Computed values

According to BLYP, osbornite (TiN) has a volume of 9.9 Å³ per atom. Experiment gives it a volume of 9.51 Å³/atom (diffraction).